crystal	symmetry	case	theory	remark	result	experimental value
TaIrO₄	Pmn2₁, No. 31	vanadium replacing Ta, 1 out of 4	DFT (PBE)	doubtful: it includes the strain energy of another functional's geometry	energy of substitution 0.85 eV	-
(010) HfVSi₄ surface	Amm2, No. 38	7.1 Å slab	DFT (PBE)	-	⟨dNN⟩ 2.481 angstrom; separation of the film's two opposite outermost atomic planes 6.040 angstrom; shortest interatomic distance d_min 2.364 angstrom	-
SnBiSbTe₄	R3m, No. 160	ultrathin sheet, 1 ML	DFT-LDA	-	ionisation energy 5.29 eV	-
Al₃P₂As	-	thin film exposing the (100) face, roughly 8 Å in thickness, a {110} face of the cubic parent, outermost arsenic substituted with antimony	DFT (r2SCAN)	-	ionisation energy 5.77 eV	-
ordered Sc₀.₇₅Al₀.₂₅N	P2₁/m, No. 11	-	DFT (PBE)	-	average distance from Al to its 6 nearest neighbors 2.141 angstrom	-
Ge4TeSe3	-	sheet	revPBE	doubtful: it includes the strain energy of another functional's geometry	formation energy from the elements -0.16 eV atom⁻¹	-
(100) γ-TiCu surface	P4/nmm, No. 129	9.4 Å slab	DFT-LDA	-	electronic DOS in a window of about ±0.2 eV centered on the Fermi energy 0.788 states/eV per atom	-
ordered Cd₀.₄Hg₀.₂Zn₀.₄Se₀.₆S₀.₄	Cm, No. 8	-	DFT (PBEsol)	-	conduction-band effective mass 0.07 m0	-
NiCuSb2	P-3m1	-	DFT (r2SCAN)	-	volume per atom 18.3 Å^3/atom	volume = 18.26 Å³/atom (diffraction)
chalcopyrite magnesium silicon nitride	-	-	MS2	-	calculated width of the largest electronic gap close to EF 3.793 eV; calculated highest occupied to lowest unoccupied eigenvalue gap 3.793 eV	MgSiN2 (Pna21): band gap = 5.6 eV (X-ray emission and absorption)
CsRbO2	Pmmn	-	DFT (r2SCAN)	-	formation energy from the elements -1.17 eV atom⁻¹	-
(001) W₃Ge₂Si₄ surface	C2/m, No. 12	13.5 Å slab	DFT (PBE)	doubtful: it includes the strain energy of another functional's geometry	E_surf 2.61 J m⁻²	-
tantalum ditelluride	R3̄m, No. 166	ultrathin sheet, N = 2 layers	PBE+D3(BJ)	-	calculated electronic band gap 0.00 eV	bulk TaTe2 (C2/m): band gap = 0 eV (metallic, no gap)
ordered ScInAl₀.₅Ga₁.₅O₆	R3, No. 146	-	revTPSS	doubtful: it includes the strain energy of another functional's geometry	ΔE_mix vs. R3 ScInAl₂O₆ and R3 ScInGa₂O₆ 5.439 meV atom⁻¹	-
ferroelectric LiTaO3	R3c	-	PET-OMat-S (machine-learned potential)	-	volume per atom 10.8 Å^3/atom	volume = 10.57 Å³/atom (293 K, diffraction)
Hf₂TiC₃	P3̄m1, No. 164	-	PET-MAD-S 1.6 (machine-learned potential)	-	Hill shear modulus 176.9 GPa; Hill-averaged Young's modulus 419.4 GPa; elastic constant C11 458.8 GPa; elastic constant C12 107.5 GPa; elastic constant C13 108.6 GPa; elastic constant C33 432.4 GPa	-